{"formula": "TaSe2", "case": "Cl_{Se} center in a sheet, 4.17% Cl doping", "xc": "LDA", "density of states N(E) averaged over approximately EF ± 0.4 eV [states/eV per atom]": 0.583}
{"formula": "cubic LiPt2", "sg": "Fd-3m", "xc": "GGA-PBE", "remark": "doubtful", "density of states N(E) averaged over approximately EF ± 0.4 eV [states/eV per atom]": 0.402}
{"formula": "hexagonal ZrN", "sg": "P63/mmc", "case": "P_{N} center, 25% P doping", "xc": "GGA-PBE", "density of states N(E) averaged over approximately EF ± 0.4 eV [states/eV per atom]": 0.434}
{"formula": "cubic NbC", "xc": "GGA-PBEsol", "density of states N(E) averaged over approximately EF ± 0.4 eV [states/eV per atom]": 0.354}
{"formula": "orthorhombic ordered Zr0.5Ti0.5Si2", "sg": "F222", "case": "neutral V_{Si} center (next to 9 Si, 3 Ti and 2 Zr), 36-atom supercell", "xc": "GGA-PBEsol", "density of states N(E) averaged over approximately EF ± 0.4 eV [states/eV per atom]": 0.448}
{"formula": "TaNbW2S8", "sg": "Imm2", "case": "neutral S vacancy (site 2 of 4), 24-atom cell", "xc": "GFN1-xTB (tight binding)", "density of states N(E) averaged over approximately EF ± 0.4 eV [states/eV per atom]": 0.364}
{"formula": "Ti2NbAl3", "sg": "P-3m1", "case": "Sn substituting for Al (11-fold site), 1 in 18", "xc": "GGA-PBE", "density of states N(E) averaged over approximately EF ± 0.4 eV [states/eV per atom]": 0.654}
{"formula": "monoclinic NbSnS4", "sg": "P2/m", "xc": "GGA-PBE", "density of states N(E) averaged over approximately EF ± 0.4 eV [states/eV per atom]": 0.355}
{"formula": "rhombohedral ordered Si3.5Ge2.5C", "sg": "R3m", "case": "As_{Ge} center (site 4 of 5), 1 of 15 replaced", "xc": "GGA-PBE", "remark": "doubtful: the cells may differ in a second way, such as a distortion that only some of them made, so their differences needn't come from the stated change", "density of states N(E) averaged over approximately EF ± 0.4 eV [states/eV per atom]": 0.117}
{"formula": "trigonal Ge3Si2C", "sg": "P3m1", "case": "Ga_{Si} center (site 1 of 2), 1 of 8 replaced", "xc": "GFN1-xTB (tight binding)", "density of states N(E) averaged over approximately EF ± 0.4 eV [states/eV per atom]": 0.174}
{"formula": "cubic Si4Ge3C", "sg": "P-43m", "xc": "AM05", "density of states N(E) averaged over approximately EF ± 0.4 eV [states/eV per atom]": 0.101}
{"formula": "tetragonal CuMnSb", "sg": "I-4m2", "xc": "r²SCAN", "density of states N(E) averaged over approximately EF ± 0.4 eV [states/eV per atom]": 0.182, "maximum site-projected spin moment [μ_B]": 4.106, "observed": "CuMnSb (F-43m): ordered moment = 3.4 μB (for Mn, 10 K, time-of-flight neutron powder diffraction refinement)"}
{"formula": "hexagonal ordered Hf0.5Zr0.5N", "sg": "P-6m2", "case": "neutral V_{Zr} center, 36-atom supercell", "xc": "r²SCAN", "density of states N(E) averaged over approximately EF ± 0.4 eV [states/eV per atom]": 0.243}
{"formula": "In3Ga2AlAs3N3", "sg": "P3m1", "xc": "GGA-PBEsol", "density of states N(E) averaged over approximately EF ± 0.4 eV [states/eV per atom]": 0.131, "energy of mixing ΔE_mix (reference states: In3Ga2AlAs6 and In3Ga2AlN6, both in space group P3m1) [meV/atom]": 232.5}
{"formula": "monoclinic TiCoPd3Si10", "sg": "Cm", "case": "neutral Pd_{Si} center (site 9 of 10), 45-atom supercell", "xc": "r²SCAN", "density of states N(E) averaged over approximately EF ± 0.4 eV [states/eV per atom]": 0.353}
{"formula": "tetragonal WReO6", "sg": "P4/mmm", "case": "Cl_{O} center (next to 2 W), 8.33% Cl doping", "xc": "GGA-PBEsol", "density of states N(E) averaged over approximately EF ± 0.4 eV [states/eV per atom]": 0.237}
{"formula": "rhombohedral Ti3AlO6", "sg": "R3", "case": "neutral V_{Ti} center (site 1 of 3), 40-atom supercell", "xc": "GFN1-xTB (tight binding)", "density of states N(E) averaged over approximately EF ± 0.4 eV [states/eV per atom]": 0.311}
{"formula": "rhombohedral ordered InP0.5As0.5", "sg": "R-3m", "xc": "LDA", "density of states N(E) averaged over approximately EF ± 0.4 eV [states/eV per atom]": 0.497}
{"formula": "orthorhombic W2MoGe2Si4", "sg": "Fmm2", "case": "neutral V_{Ge} center, 27-atom supercell", "xc": "GGA-PBEsol", "density of states N(E) averaged over approximately EF ± 0.4 eV [states/eV per atom]": 0.371}
{"formula": "rhombohedral ZrWC2", "sg": "R-3m", "case": "Nb_{Zr} center, 1 of 7 replaced", "xc": "LDA", "density of states N(E) averaged over approximately EF ± 0.4 eV [states/eV per atom]": 0.318}
{"formula": "cubic ordered Zr0.75Ti0.25C", "sg": "Pm-3m", "xc": "GGA-PBEsol", "density of states N(E) averaged over approximately EF ± 0.4 eV [states/eV per atom]": 0.164}
{"formula": "Ti2CN", "sg": "P4/mmm", "case": "neutral C vacancy, 32-atom cell", "xc": "GGA-PBE", "density of states N(E) averaged over approximately EF ± 0.4 eV [states/eV per atom]": 0.329}
{"formula": "tetragonal ThNi2Ge2", "sg": "I4/mmm", "case": "Sb_{Ge} center, +0.75% biaxial strain in the (001) plane (indexed on the ordered cell), 25% Sb doping", "xc": "r²SCAN", "density of states N(E) averaged over approximately EF ± 0.4 eV [states/eV per atom]": 0.487}
{"formula": "cubic Ti6Ni16Ge7", "sg": "Fm-3m", "case": "neutral Ni_{i} center, 29-atom supercell", "xc": "GGA-PBE", "density of states N(E) averaged over approximately EF ± 0.4 eV [states/eV per atom]": 0.677}